First-principles data

Q: What does GFN1-xTB (tight binding) give for CuPt-ordered GaAlAs2 [R3m] (+2.4% uniaxial strain along [0001])?
A: The energy difference ΔE with respect to the unstrained lattice is 3.796 meV per atom and the uniaxial stress σ (positive in tension) is 2.211 GPa.

Q: What does HSE06@PBE give for boron nitride (BN) [Fmm2] (under biaxial strain of -3.6% in the (010) plane)?
A: The computed direct band gap is 6.206 eV.
As measured, BN (hexagonal (h-BN), P63/mmc) has a smallest direct gap of 6.45 eV (film, doped, 300 K, photocurrent excitation spectroscopy).